half-Heusler HfPtSn was studied in HSEsol, where its volume equals 20.7 Å³/atom. In experiments on it, the volume is 20.94 Å³/atom (diffraction).
InN was studied in r2SCAN0, where its unit-cell parameter a equals 3.522 Å and its lattice parameter c equals 5.671 Å. Experimentally, it has a = 3.533, c = 5.692 Å.